[GFN1-xTB (tight binding)] orthorhombic AsIn in Cmc21: volume = 28.1 Å³ per atom [lab value: AsIn (F-43m): volume 27.79 Å³/atom (diffraction)]
[LAK] rocksalt SbY in Fm-3m, neutral Y vacancy, Y-rich limit, 32-atom supercell (remark: doubtful: it includes the strain energy of another functional's geometry): defect formation energy = 4.37 eV
[GGA-PBEsol] GaIn5SeTe5, atomically thin sheet: ionization potential = 5.49 eV
[r²SCAN] rhombohedral Bi2FeO6Sc in R3 (remark: not the ground state): bulk modulus = 97 GPa
[GGA-PBEsol] hexagonal AlCu in P-6m2, (11-20) facet, t_film = 8.4 Å: density of states within about 0.2 eV of the Fermi level = 0.386 states/eV per atom
[GGA-PBE] orthorhombic GaInS2 in Pmn21, (100) facet, t_film = 7.6 Å: ionization potential = 5.57 eV
[GGA-PBE] trigonal Co2Pd in P-3m1: net moment = 1.26 μB per atom
[LDA] GaSe in P63/mmc, (10-10) surface, 13.1 Å film: density of states within about 0.2 eV of the Fermi level = 0.348 states/eV per atom
[LDA] orthorhombic N5NbTi4 in Immm: calculated band gap = 0.00 eV
[GGA-PBEsol] cristobalite-like GeSe2 in I-42d, Al at the Ge position, 25% Al substitution: calculated widest gap near the Fermi level = 1.033 eV, calculated gap between filled and empty levels = 0.000 eV [lab value: undoped GeSe2 (amorphous): optical gap 2.2 eV (optical absorption)]
[GGA-PBE] cubic Ge4SiSn3 in P-43m: volume = 27.7 Å³ per atom
[GGA-PBEsol] half-Heusler NiSbZn, (110) facet, t_film = 6.2 Å: mean distance to the nearest neighbour = 2.490 Å, distance between the film's outermost nuclei = 4.371 Å, shortest distance between two atoms = 2.433 Å